First-principles data

FeSeS in No. 14, antimony at the sulfur position, 1 of 8 replaced by HSE06 (remark: doubtful: it includes the strain energy of another functional's geometry) -> substitution energy 2.20 eV
TiCo2Sn in No. 123, (110) surface plane, 4.3 Å thick film by PBEsol -> surface energy 1.18 J/m²
tavorite LiCoSO4F, bismuth at the cobalt position (site 1 of 2), 1 of 4 replaced by PBEsol -> net spin moment of the cell 8 μB, largest spin moment on one atom 2.375 μB
ordered HgSe0.5Te0.5 in No. 31 by HSE12 -> calculated band gap 0.00 eV
ScAu5 in C2/m, (010) surface, 8.1 Å film by MS1 (remark: doubtful: it includes the strain energy of another functional's geometry) -> surface energy 1.25 J/m²
Ni5Cu6 in No. 12 by r2SCAN -> density of states within about 0.4 eV of the Fermi level 1.097 states/eV per atom
Ba2RuIrGa6 in No. 225, gold at the ruthenium position, 1 of 4 replaced by PBEsol -> density of states within about 0.4 eV of the Fermi level 0.395 states/eV per atom
Ti2Sn in No. 194 by r2SCAN -> volume 18.2 Å³ per atom; vs lab value: volume = 17.81 Å³/atom (diffraction)
Zr3VN in No. 12 by PBEsol -> formation energy -0.69 eV per atom
Zr2TiSe6 in No. 164, vanadium at the zirconium position, 1 of 8 replaced by B3LYP -> net spin moment of the cell 1 μB, largest spin moment on one atom 1.602 μB
CuGa2AsSe2 in No. 36, (010) surface plane, 6.8 Å thick film by HSE06 -> surface energy 0.25 J/m²
CeAgPb in No. 186 by PBEsol -> magnetic moment 0.33 μB per atom
Au4In5Sn3 in No. 160 by SevenNet-0 (machine-learned potential) -> bulk modulus 48 GPa
ordered In0.5Ga0.5Se in No. 25 by LDA -> electron effective mass 0.08 electron masses
GaAl3BAs5 in No. 44 by PET-MAD-S 1.6 (machine-learned potential) -> formation energy -0.35 eV per atom
Au5Zn2Al2 in No. 12, (010) surface plane, 8.7 Å thick film by PBEsol -> work function 4.78 eV
BaCuZn2 in No. 160, (11-20) surface plane, 6.5 Å thick film by r2SCAN -> mean distance to the nearest neighbour 2.626 Å, distance between the film's outermost nuclei 5.639 Å, shortest distance between two atoms 2.419 Å
Mg3In2Ga in No. 65, (010) surface plane, 6.8 Å thick film by PBEsol -> calculated band gap 0.00 eV
Ca2PdAu, (010) slab, ~9 Å thick, indexed on the ordered crystal's axes by r2SCAN (remark: doubtful) -> density of states within about 0.2 eV of the Fermi level 0.477 states/eV per atom
stannite-type copper zinc tin sulphide, rhenium at the tin position, 1 of 5 replaced by HSE06 -> calculated widest gap near the Fermi level 1.025 eV, calculated gap between filled and empty levels 1.025 eV, net spin moment of the cell 1 μB, largest spin moment on one atom 0.554 μB
nickel monosilicide, (001) slab, around 11 Å in thickness by PBEsol -> lattice constant a 3.376 Å, lattice constant b 5.082 Å, mean distance to the nearest neighbour 2.259 Å, height between the outermost atoms 9.515 Å
La3Cu2Zn in P4/mmm, (110) surface, 10.3 Å film by rev-vdW-DF2 (remark: doubtful: it includes the strain energy of another functional's geometry) -> surface energy 0.93 J/m²
hexagonal bismuth orthophosphate in No. 152, arsenic at the phosphorus position, 1 of 6 replaced by r2SCAN -> lattice constant a 7.031 Å, lattice constant c 6.519 Å, mean distance from the doped site to its 4 nearest neighbours 1.685 Å, change in volume per atom 1.700 %
LaCu2O4 in No. 88 by BLYP (remark: doubtful: the run may have ended in a false, metastable or unconverged electronic or spin state) -> density of states within about 0.4 eV of the Fermi level 0.420 states/eV per atom, largest spin moment on one atom 0.000 μB
Ti6Bi2P in No. 189, (10-10) surface plane, 18.8 Å thick film by HSEsol+SOC -> work function 3.98 eV
HfGe2BiO8 in No. 119 by r2SCAN+D3(BJ) -> formation energy -2.10 eV per atom
Hf3Te2 in No. 139, sulfur at the tellurium position, 25% S doping by r2SCAN+D3(BJ) -> density of states within about 0.4 eV of the Fermi level 0.421 states/eV per atom
ZrPt4Au4 in No. 139 by WC -> density of states within about 0.4 eV of the Fermi level 0.344 states/eV per atom
Zr2PdGe2 in No. 12, tin at the germanium position (next to 1 Ge, 3 Pd and 5 Zr), 1 of 12 replaced by r2SCAN+D3(BJ)-ATM -> density of states within about 0.4 eV of the Fermi level 0.473 states/eV per atom
Ca3Pt2Ga9 in No. 12, neutral calcium antisite on the platinum site, 28-atom supercell, referenced to the pure elements by optPBE-vdW (remark: doubtful: it includes the strain energy of another functional's geometry) -> formation energy 1.79 eV
Ba2InTe4 in No. 11, neutral tellurium antisite on the indium site, 28-atom supercell, referenced to the pure elements by r2SCAN+D4 (remark: doubtful: it includes the strain energy of another functional's geometry) -> formation energy 2.26 eV
ordered InP0.6As0.4 in No. 5, (100) surface plane, 9.4 Å thick film by r2SCAN -> mean distance to the nearest neighbour 2.580 Å, distance between the film's outermost nuclei 8.190 Å, shortest distance between two atoms 2.398 Å